## sublimation 1/2 Zn2(C10H14NO)2(Et)2(s) → ZnC12H19NO(g) (C10H14NO has SMILES Cc1cccc(CC(C)(C)[O-])n1), molecular crystal, space group P1, 1 formula unit per primitive cell
PBE0-D4//rev-vdW-DF2 results
remark: the same calculation in rev-vdW-DF2 missed its lab check on differences between like compounds
static sublimation energy without vibrational contributions: 156.8 kJ mol⁻¹
subl. enthalpy (298 K, ΔE_static − 2RT approximation): 151.8 kJ mol⁻¹

## amorphous porous organosilicate (SiCOH) with a 2:3 molar ratio of methyl groups to silicon (Si₂₇C₁₈O₄₅H₅₄ structural model), reaction Si-O + HBr → Si-Br + H-O of one molecule with one Si-O bond, mean over 3 typical bonds
rev-vdW-DF2 on r²SCAN+rVV10 geometries results
remark: barely checked against measurements; the glass is a bond-switching model; probably about 0.2 eV too low, to judge by coupled cluster on molecules
barrier height ΔE‡ relative to the infinitely separated molecule and glass: 1.12 eV
barrier height from the molecule's lowest-energy configuration adjacent to the bond: 1.47 eV

## isolated neutral Ru–Au atom pair, lowest electronic state found
scalar-relativistic r²SCAN results
E(HOMO) at a distance of 1.5 Å: -4.25 eV
E(HOMO) at a distance of 1.6 Å: -4.20 eV
E(HOMO) at a distance of 1.8 Å: -3.64 eV
E(HOMO) at a distance of 2 Å: -3.84 eV
E(HOMO) at a distance of 2.2 Å: -4.09 eV
E(HOMO) at a distance of 2.4 Å: -4.34 eV

## aqueous GaF₂(H₂O)-OGa(OH)₂(H₂O) + H₃PO₄ reaction (Ga–O cleavage, Ga₂O₃ cluster model), 3 further explicit waters, etchant at 1 mol/L, a path on which the metal first binds the new group
ωB97M-V/C-PCM//B3LYP-D4 results
remark: this method missed its lab check; includes the metal's uptake of water; the metal may hold too few waters; forms with a further bridge, which can be much lower, were left out
Gibbs free energy of association of the separated reactants into the reactant complex at 25 °C: -22.0 kJ mol⁻¹
Gibbs free energy of the first transition state (Ga-O bond formation) relative to the separated reactants at 25 °C: 10.8 kJ mol⁻¹
ΔG(INT1) at 25 °C relative to separated reactants (scissile bond intact, incoming non-water ligand coordinated to the metal): -32.7 kJ mol⁻¹
G_rel of the 2nd TS (3 H transfers, T = 25 °C, zero at isolated reactants): -16.1 kJ mol⁻¹
G_rel of intermediate 2 after coordination of a new non-water ligand to the metal and before bond cleavage (25 °C, reference: separated reactants): -68.7 kJ mol⁻¹
ΔG‡ for Ga-O bond cleavage via TS3 measured from the separated reactants at 25 °C: -22.0 kJ mol⁻¹

## Si-doped wurtzite AlN with Si on 6.25% of cation sites and charge-compensating vacancies on 2.08% of cation sites, stress-free, one quasi-random Al44Si3N48 cell
r²SCAN+rVV10 results
density (ρ): 3.265 g/cm3
effective polar phonon frequency for E ⊥ c: 670 cm-1
ω_eff,∥ of the polar phonons (∥ c): 616 cm-1

## Ru in P63/mmc, solute In on the (0001) surface, unreconstructed, with the A step (close-packed, with a square microfacet), on the vicinal (01-19) surface with terraces 10.5 Å wide on average, between A and B steps in turn, one In per 8.1 Å of step, with In as an adatom on the terrace, in an hcp hollow
DFT (PBEsol) results
perpendicular distance d⊥ above the bulk-terminated terrace: 2.19 angstrom
shortest In-Ru interatomic distance: 2.75 angstrom

## alpha-quartz SiO2 in P3221, Hg on Si's site, net spin 0 μB at charge 0 and 1 μB at charge -1, in a metastable form at charge 0
HSE06 hybrid DFT results
(0/-) thermodynamic transition level above the valence band edge: 2.33 eV
(0/-) thermodynamic transition level below the conduction band edge: 5.49 eV

## bond-cleaving attack of water, assisted by ethylenediamine (en), on the Si–N bond of the Si3N4 cluster model Si(OH)₃-NHSiH₃ in the aqueous phase, 3 further explicit waters, etchant at 1 mol/L, associative path
ωB97M-V/SMD//B3LYP-D4 results
remark: this method missed its lab check; the change with temperature is unreliable; ωB97M-V's Si-N barriers are far below those from measured etch rates
overall free-energy barrier ΔG‡ (80 °C, largest climb from the reactants or any earlier minimum): 80.3 kJ mol⁻¹
log10 of the per-bond transition state theory rate in s⁻¹ at 80 °C in 1 M etchant: 1.0

## gas-phase reaction ZrCl4 + H2O → ZrCl3(OH) + HCl
PBE0-D3(BJ) results
remark: not checked against measurements; the saddle lies below the separated products; the barrier from the reactants' complex may be much higher
ΔH‡ (298 K), one step, relative to separated reactants: 12.6 kJ mol⁻¹
entropy of activation at 298 K and 1 bar (elementary step, from separated reactants): -129 J/(mol K)

## V in Im3̄m, no. 229, vacancy-trapped carbon
RPBE on rescaled r²SCAN geometries results
remark: not checked against measurements; run without spin, though r2SCAN would give the crystal moments
log₁₀(N_vac/N_host) for a trapped C fraction of 0.5 at T = 100 °C: -5.4
log₁₀(N_vac/N_host) for a trapped C fraction of 0.5 at T = 400 °C: -3.4
log₁₀(N_vac/N_host) for a trapped C fraction of 0.5 at T = 800 °C: -2.5

## amorphous multicomponent oxide with In, Ga and Zn cations in a mole ratio of 3:1:1, O atom (bonded to 2 In and 2 Zn at 1.99 to 2.17 Å), defect-free, quenched sample 3
r²SCAN with semicore states results
remark: such values missed their lab check; a learned potential made the glass
nuclear quadrupole coupling constant C_Q of ¹⁷O: 3.09 MHz

## isolated neutral H–Zr atom pair, lowest electronic state found, classical scattering by the repulsive part of the potential, by centre-of-mass energy
scalar-relativistic LDA results
remark: not checked against measurements
cross section for momentum transfer at an energy of 100 eV: 1.10 Å²
cross section for momentum transfer at an energy of 300 eV: 0.498 Å²
cross section for momentum transfer at an energy of 1000 eV: 0.164 Å²
cross section for momentum transfer at an energy of 3000 eV: 0.0518 Å²

## amorphous InGaZnO₄ generated with a cooling rate of 270 K/ps, O atom (bonded to 3 In and 1 Zn; 3.53 Å from the defect) at interstitial H (charge +1; as a hydroxyl; nearest metals In at 2.5 Å, Zn at 2.5 Å, Zn at 2.7 Å, Zn at 2.7 Å and In at 2.7 Å)
HSE06 on r²SCAN geometries results
remark: such values missed their lab check; a learned potential made the glass
nuclear quadrupole coupling constant C_Q of ¹⁷O: 1.84 MHz

## alpha-Al2O3 in R-3c, Ga on Al's site, charge -2, Ga relaxed off the site, no free-carrier scattering, 1e20 defects/cm³, 300 K, relaxation-time approximation
r²SCAN + T-matrix and Boltzmann transport results
remark: this method missed its lab check on dopants that give free carriers; the defect's scattering is probably a little low; may not be converged in the phonon mesh
frequency below which phonons carry 50% of the heat: 4.0 THz
phonon MFP Λ at κ_cum/κL = 50%: 41 nm

## ZrB₁₂ in Fm3̄m, no. 225
rev-vdW-DF2 results
average volume per atom: 7.8 Å3/atom
lab value: volume 7.82 Å³/atom (293 K, diffraction)

## gaseous HfCl4(PMe3), name: tetrachloro(trimethylphosphine)hafnium
ωB97M-V//ωB97X-D3(BJ) results
root-mean-square radius of the orbital emptied on vertical ionisation: 2.4 angstrom